Simulation summary

Formula & Symmetry & Case & Theory & Remark & Result & measured \\
\hline
Cr2PBr2I & Pmm2 & NM calculation & r2SCAN+rVV10 & - & density of states within about 0.2 eV of the Fermi level 1.020 states/eV per atom; energy relative to the ferromagnetic start 1705 meV per Cr atom & - \\
ReMoO6 & P4/mmm & - & LDA & - & energy relative to the P4212 order -5.167 meV/atom & - \\
La2O2Se & P-3m1 & +0.5% biaxial strain in the (10-10) plane & r2SCAN & - & volume 21 Å³ per atom & unstrained La2O2Se (P-3m1): volume = 20.44 Å³/atom (diffraction) \\
GeTiO4 & Cmmm & lattice parameters set to GeSiO4 values & PBE & - & mean distance to the nearest neighbour 1.844 Å; mean distance from the Ti site to its 6 nearest neighbours 1.883 Å & - \\
Ag2SrSi2 & I4/mmm & 1 GPa & LDA & - & computed band gap 0.0 eV & - \\
TaTiSiGe & Pmmm & +2% (001) biaxial strain, out-of-plane dimension fixed & rev-vdW-DF2 & - & density of states within about 0.2 eV of the Fermi level 0.489 states/eV per atom; energy relative to the unstrained cell 11.65 meV/atom; mean in-plane stress, positive in tension 5.519 GPa & - \\
TiNb & Cmmm & - & PBEsol & - & density 6.901 g/cm³; mean distance to the nearest neighbour 2.801 Å; lattice constant a 3.223 Å; lattice constant b 4.581 Å; lattice constant c 4.588 Å; mean distance from the Ti site to its 8 nearest neighbours 2.802 Å & - \\
TaNb5N6 & C2/m & +2% biaxial strain in the (001) plane & PBEsol & doubtful & energy relative to the unstrained cell 15.80 meV/atom & - \\
Zr2BiKO6 & Amm2 & - & PBEsol & - & computed smallest direct gap 3.785 eV & - \\
rock-salt ScN & Fm-3m & - & PBEsol & - & volume 11 Å³ per atom & volume = 10.94 Å³/atom (diffraction) \\
HO & P41212 & - & r2SCAN+D3(BJ) & - & bulk modulus 27 GPa & bulk modulus = 13.6 GPa (solid) \\
body-centered cubic tungsten & - & -4.5% (001) biaxial strain, out-of-plane dimension fixed & PBE & - & mean distance to the nearest neighbour 2.673 Å; shortest distance from W to its first shell of neighbours 2.673 Å; longest distance from W to its first shell of neighbours 2.673 Å & - \\